DFT results

r2SCAN+rVV10 predicts that tetragonal HfZrGe$_2$SbTe [P4/nmm] has a net magnetic moment μ of 0.00 μ_B/atom. r2SCAN+D4 gives ThI2Br2 [C2/m] a calculated band gap of 3.00 eV. Slack's formula on r2SCAN's elastic constants predicts that triclinic copper niobium oxide CuNbO$_3$ [P$\bar{1}$] has a κ$_{lat}$ at 300 K from Slack's equation of 0.7 W m-1 K-1. r²SCAN predicts that monoclinic ordered CuAlSe$_{0.5}$S$_{1.5}$(20$\bar{1}$) [C2] has a γ$_{surf}$ of 0.58 J/m². r²SCAN predicts that trigonal titanium cadmium nitride Ti$_2$Cd$_4$N [P$\bar{3}$m1] has an atomic volume of 17.0 Å³/atom. r²SCAN predicts that trigonal zinc hafnium nitride Zn$_{17}$Hf$_{18}$N$_{36}$(01$\bar{1}$1) [P3m1] has a γ$_{surf}$ of 1.23 J/m². r²SCAN predicts that tetragonal Fe$_4$Ni$_5$Al$_{10}$ intermetallic [P4/m] has an atomic volume of 12.3 Å³/atom. r²SCAN predicts that rhombohedral scandium titanium arsenide Sc$_3$TiAs$_4$ [R$\bar{3}$m] has a ΔH$_f$ of -1.44 eV/atom. r2SCAN+rVV10 predicts that CsRu4Ge3 [P4/mmm] (remark: the magnetic order is undecided) has a net magnetic moment μ of 0.32 μ_B/atom. r²SCAN predicts that orthorhombic rubidium mercury hydride Rb$_2$HgH$_4$(010) [Fddd] has a γ$_{surf}$ of 0.16 J/m². a hybrid's calculation of manganese's light (HSE06 ΔSCF on r2SCAN+U's structure, scaled to measurement) gives Mg3TeO6 [Pna21] a Mn²⁺ emission energy of 1.53 eV. r²SCAN gives the (201) surface of Mo4Si7 [P-4c2] a γ$_{surf}$ of 2.05 J/m². HSE06 with spin-orbit coupling where it matters, at 300 K predicts that orthorhombic silver tin chloride Ag$_2$SnCl$_4$ [Fmm2] has a valence-band DOS effective mass m$_d$* from HSE06 of 0.59 m_0. r²SCAN gives monoclinic samarium hafnium nitride Sm$_2$HfN$_3$ [P2$_1$/m] a mass density of 10.11 g/cm3, an energy above the lowest-energy combination of other phases of -1 meV per atom and a density of states at the Fermi level of 0.17 per eV per atom. r²SCAN predicts that cubic magnesium hafnium ruthenium arsenide Mg$_4$HfRu$_6$As$_6$ [Im$\bar{3}$m] has a ΔH$_f$ of -0.39 eV/atom. r²SCAN predicts that monoclinic potassium barium niobium oxide K$_2$Ba$_5$Nb$_8$O$_{26}$ [Cm] has an atomic volume of 14.3 Å³/atom. r²SCAN predicts that monoclinic Ni$_{16}$Ge$_{14}$BAs [Pm] has a shear modulus of 66 GPa and a tensile modulus of 172 GPa. r²SCAN predicts that orthorhombic cobalt gallium germanide Co$_3$Ga$_2$Ge$_2$(010) [Cmmm] has a γ$_{surf}$ of 0.69 J/m². r²SCAN predicts that monoclinic TaGeAs [C2/m] has a net magnetic moment μ of 0.00 μ_B/atom. r2SCAN+rVV10 predicts that KLi2Zr3Rh2Pt2Bi3Te2 [P-4m2] has an atomic volume of 23.2 Å³/atom. r²SCAN predicts that the (01-1) surface of Fe4As5Te3 [P1] (remark: may be polar) has a γ$_{surf}$ of 0.93 J/m². HSEsol predicts that trigonal mercury beryllium sulfide Hg$_{20}$BeS$_{21}$ [P3] has a net magnetic moment μ of 0.00 μ_B/atom. r²SCAN gives ZnNi6O8 [Fm-3m] a mass density of 5.30 g/cm3, an energy above the lowest-energy combination of other phases of 158 meV per atom, a cohesion energy of 4.54 eV/atom and a density of states at the Fermi level of 0.64 per eV per atom. GGA-PBEsol gives hexagonal lanthanum iridium boride LaIr$_3$B [P$\bar{6}$m2] a mass density of 15.83 g/cm3, an energy above the lowest-energy combination of other phases of 148 meV per atom and a density of states at the Fermi level of 0.70 per eV per atom.